{"compound": "low cristobalite (SiO2)", "method": "r2SCAN", "bulk modulus B [GPa]": 14, "expt.": "bulk modulus = 16.4 GPa (single crystal, Brillouin scattering)"}
{"compound": "VGaO4", "space_group": "Cmcm, No. 63", "method": "r2SCAN", "bulk modulus B [GPa]": 112}
{"compound": "GaV2C", "space_group": "R3m, No. 160", "method": "PBEsol", "bulk modulus B [GPa]": 191}
{"compound": "BaSrNI", "space_group": "P-3m1, No. 164", "method": "PET-MAD-S 1.6 (machine-learned potential)", "bulk modulus B [GPa]": 41}
{"compound": "Ir4S3OCl4", "space_group": "P3m1, No. 156", "method": "rVV10", "bulk modulus B [GPa]": 45}
{"compound": "CrTiSi3C5", "space_group": "P3m1, No. 156", "method": "PBEsol", "bulk modulus B [GPa]": 202}
{"compound": "ordered Sr0.5Ca0.5Au", "space_group": "Fm-3m, No. 225", "method": "HSE06", "bulk modulus B [GPa]": 42}
{"compound": "SrMgZn2Ga2", "space_group": "P-3m1", "method": "PBEsol", "bulk modulus B [GPa]": 54}